Calculations on B3 magnesium selenide with hybrid DFT (HSE06) yield a theoretical widest gap near the Fermi level of 3.653 eV and a theoretical gap between filled and empty levels of 3.653 eV. When it is measured, the band gap is 4.0 eV (zincblende).
With PBE0@PBE, we obtain for V_{Se}⁰ (site 1 of 3) in γ-indium(III) selenide (supercell size: 30 atoms) a theoretical widest gap near the Fermi level of 2.384 eV and a theoretical gap between filled and empty levels of 2.384 eV. In the lab, undoped In2Se3 (γ, P61) shows a band gap of 1.81 eV.
With DFT (PBEsol), we obtain for zinc-blende ZnS (F-43m) a theoretical widest gap near the Fermi level of 2.086 eV and a theoretical gap between filled and empty levels of 2.086 eV. In the lab, it shows a band gap of 3.7 eV (sphalerite, 0 K).
With PBEsol+D3, we obtain for In_{Al}⁰ in cubic AlIn₃P₄ (P4̄3m) (supercell size: 32 atoms) a theoretical widest gap near the Fermi level of 1.235 eV and a theoretical gap between filled and empty levels of 1.235 eV. As measured, AlIn3P4 (alloy, P63mc) has a band gap of 2.05 eV (nanostructure, 300 K, cathodoluminescence).
Calculations on B-site Zn in Al$_{3}$As$_{4}$B (#38) (1 in every 4 substituted) with DFT (PBEsol) yield a theoretical widest gap near the Fermi level of 0.768 eV and a theoretical gap between filled and empty levels of 0.000 eV.
With DFT (r2SCAN), we obtain for F_{O} (site 2 of 3) in β-lithium phosphate (Pmn2₁) (1/16 substitution) a theoretical widest gap near the Fermi level of 2.301 eV and a theoretical gap between filled and empty levels of 2.242 eV. In experiments on undoped Li3PO4 (Pnma), the optical gap is 8.16 eV (single crystal, 293 K, optical absorption edge at K = 100 cm-1).
With HSE06@PBE, we obtain for Na_{K} (16-fold site) in orthorhombic K₃LiGe₄ (Pnma) (1/12 substitution) a theoretical widest gap near the Fermi level of 1.516 eV and a theoretical gap between filled and empty levels of 1.516 eV.
With DFT (PBEsol), we obtain for Al_{Zn} in rhombohedral MgZnO₂ (R3̄m) (1/7 substitution) a theoretical widest gap near the Fermi level of 2.340 eV and a theoretical gap between filled and empty levels of 0.000 eV. As measured, Mg0.5Zn0.5O (alloy) has a band gap of 4.5 eV (film, metastable solid solution).